CoIr<sub>3</sub>Pt<sub>8</sub> (C2/m) by AM05 → N(E) within ~0.4 eV of E<sub>F</sub> 1.375 states/eV per atom, spin polarisation of the electronic states near the Fermi level -11.90 %, maximum site-projected spin moment 1.980 μB
B2 CoHf (Pm-3m), on the lattice of CoIn by DFT (PBEsol) (remark: without LO-TO splitting) → highest optical phonon frequency at Γ 188 cm⁻¹
GaAl4P5 (I-4), +1% biaxial strain in the (110) plane, other dimensions held by DFT (PBEsol) → lowest q = 0 optical phonon frequency ν<sub>opt</sub> (minus sign if imaginary) 132.0 cm⁻¹, ⟨ε<sub>∞</sub>⟩ 8.784, long-wavelength refractive index n<sub>∞</sub> averaged over polarisation directions 2.964
CoNi<sub>3</sub>Mn<sub>2</sub> (P2/m) by DFT (PBEsol) (remark: not the ground state) → bulk modulus 176 GPa
Zn<sub>2</sub>Hg<sub>4</sub>Se<sub>5</sub>Te (P3m1), +1% biaxial strain in the (10-10) plane by DFT (r2SCAN) → energy difference ΔE with respect to the unstrained lattice 1.184 meV per atom, direction-averaged in-plane stress σ<sub>ip</sub> (positive for tension) 0.714 GPa
B<sub>3</sub>AlP<sub>3</sub>As (Amm2) by hybrid DFT (HSE06) → formation energy per atom -0.15 eV per atom
Sc3GaN4 (Cmmm), -1.5% biaxial strain in the (010) plane by hybrid DFT (HSE06) → theoretical bandgap energy 1.57 eV
ordered Ba<sub>0.25</sub>Sr<sub>0.75</sub>S (P4/mmm) by rSCAN → cell volume per atom 29.0 Å³ per atom
MgIn<sub>8</sub> (I4/mmm) by PBEsol+D3(BJ) → cell volume per atom 23.7 Å³ per atom
LaCo2B2 (I4/mmm), at 3 GPa by hybrid DFT (HSE06) → theoretical bandgap energy 0.00 eV [experimental value: LaCo2B2 (I4/mmm) at ambient pressure: band gap = 0 eV (metallic, no gap)]
VRh2 (Cmcm) by SevenNet-0 (machine-learned potential) → cell volume per atom 13.8 Å³ per atom
HRhS<sub>2</sub> (Pmn2<sub>1</sub>), +2% biaxial strain in the (010) plane by BEEF-vdW → energy difference ΔE with respect to the unstrained lattice 6.025 meV per atom, direction-averaged in-plane stress σ<sub>ip</sub> (positive for tension) 2.790 GPa
MgNi<sub>2</sub>Al (P4/mmm) by hybrid DFT (HSE06) → N(E) within ~0.2 eV of E<sub>F</sub> 0.254 states/eV per atom, mean Fermi speed 10.25 10⁵ m/s
BaAuO<sub>2</sub> (C2/m) by MACE-MPA-0 (machine-learned potential) → formation energy per atom -1.57 eV per atom
Mg<sub>5</sub>InZn (P4/mmm) by DFT (r2SCAN) → formation energy per atom -0.03 eV per atom
ZrNiSi (P6<sub>3</sub>mc) by DFT (PBEsol) (remark: doubtful) → phonon-limited basal-plane resistivity at room temperature 35.34 μΩ-cm, ρ<sub>ph</sub>(300 K) along c 90.78 μΩ-cm, EPC constant λ 0.255, electron mean free path at room temperature 18.87 nm
Ag<sub>2</sub>HgGeS<sub>2</sub>TeSe (P1) by MACE-MPA-0 (machine-learned potential) → lowest q = 0 optical phonon frequency ν<sub>opt</sub> (minus sign if imaginary) 20.03 cm⁻¹
MgCrO<sub>4</sub> (I4<sub>1</sub>/amd) by DFT (r2SCAN) → directionally averaged hole effective mass (harmonic mean) 3.347 m_e
Nb3W3AlSn (R3) by hybrid DFT (HSE06) → formation energy per atom -0.10 eV per atom
PdGa<sub>2</sub> (Fm-3m) by DFT (LDA) → cell volume per atom 16.6 Å³ per atom
SnH (P-3m1) by r2SCAN+rVV10 → mass per unit volume 4.328 g cm⁻³, nearest-neighbor distance averaged over all atoms 1.724 Å, unit cell dimension a 4.661 Å, cell parameter along the c axis 4.883 Å, mean first-shell distance ⟨R⟩ for the Sn site 1.724 Å
Be3Hg2ZnS6 (P3m1), -2.4% biaxial strain in the (0001) plane by DFT (PBEsol) (remark: without LO-TO splitting) → highest optical phonon frequency at Γ 645 cm⁻¹
Mg<sub>2</sub>HfIn (C2/m) by SevenNet-0 (machine-learned potential) → cell volume per atom 21.4 Å³ per atom
SrLa<sub>2</sub>Zn<sub>3</sub> (P4/mmm) by DFT (r2SCAN) → ρλ figure of merit for c-axis transport 25.96 10⁻¹⁶ Ω m²